According to HSE06+D3, C₂₆H₁₀F₂N₄S₂ (#2) has a cell parameter a of 7.213 Å, a lattice constant b of 7.864 Å, a cell length c of 9.038 Å, a density of 1.577 g/cm^3, an average nearest-neighbor distance of 1.216 Å and a smallest first-neighbour distance of hydrogen of 1.080 Å. As measured, it has a = 7.163, b = 7.947, c = 9.111 Å (single crystal, 294 K, single-crystal X-ray diffraction, on the paper's own axes). At the r2SCAN level, B2 MnPd (Pm-3m) (remark: not the ground state) shows a magnetic moment per atom of 2.3 μB/atom. At the rev-vdW-DF2 level, HfTi3Pb2 (P-3m1) (on the lattice of HfTi3Sn2) (remark: doubtful: the average over energy may be far from the value at the Fermi level itself, and can even change the other way) shows a mean density of states in a window of roughly ±0.4 eV centred on EF of 0.959 states/eV per atom. According to PBEsol, intermetallic LaCoZn₆ (#123) (remark: not the ground state; without LO-TO splitting) has an ω_max(Γ) of 239 cm⁻¹. At the LDA level, UPtIn (P-62m) (+4.5% biaxial strain in the (10-10) plane) shows a magnetic moment per atom of 0.7 μB/atom. As measured, unstrained UPtIn (Fe2P type, P-62m) has a saturation moment per atom of 0.0833 μB (polycrystal, 4.2 K, spontaneous moment). At the MACE-MPA-0 (machine-learned potential) level, intermetallic Cu₂NiSn (#123) shows a polycrystalline shear modulus in the Voigt-Reuss-Hill approximation of 46.30 GPa, a Hill Young's modulus EH of 123.8 GPa, an elastic constant C11 of 165.4 GPa, an elastic constant C12 of 115.6 GPa, an elastic constant C13 of 98.19 GPa and an elastic constant C33 of 186.4 GPa. According to HSE06, gold indium fluoride (Au₅InF₈) (#12) has a theoretical band gap of 2.0 eV. According to PET-MAD-S 1.6 (machine-learned potential), sodium strontium beryllium fluoride (Na₂SrBe₂F₈) (#166) has a volume per atom of 11 Å³/atom. According to HISS, sodium titanium nitride (Na₂TiN₂) (#164) (in the unit cell of Cu₂TiN₂) (remark: doubtful: the result may have an error that comes from the set-up or the analysis) has an elastic constant C44 of 64.35 GPa. At the HSE06 level, cadmium gold fluoride (CdAuF₅) (#2) (in the unit cell of CaAuF₅) shows a theoretical band gap of 4.1 eV. According to CHGNet 0.3.0 (machine-learned potential), In₄Al₃P₅As₂ (#160) (under 4 GPa) has a volume per atom of 23 Å³/atom. At the PBEsol level, CaPuO4 (R-3m) shows a magnetic moment per atom of 0.3 μB/atom. At the r2SCAN level, intermetallic AlIrNiGa (#216) shows a ΔHf of -0.6 eV per atom. According to r2SCAN, HfTiPd₂Ni₂Al₂ (#31) (+2% biaxial strain parallel to (001)) has a maximum first-shell bond length around aluminum of 3.169 Å and a lattice strain perpendicular to the (001) planes of -2.453 %. According to PBEsol, cesium thallium indium chloride (Cs₂TlInCl₆) (#123) has a volume per atom of 32 Å³/atom. At the HSEsol level, intermetallic LaYBi₂ (#123) shows a mean density of states in a window of roughly ±0.2 eV centred on EF of 0.086 states/eV per atom.